{"formula": "rutile CrO2", "sg": "P42/mnm", "xc": "BLYP", "atomic volume [Å³ per atom]": 10, "experiment": "volume = 9.50 Å³/atom (diffraction)"}
{"formula": "vacancy-ordered double perovskite Rb2SnBr6", "sg": "Fm-3m", "xc": "MS2", "a-axis lattice constant [Å]": 10.797, "experiment": "a = 10.64 Å"}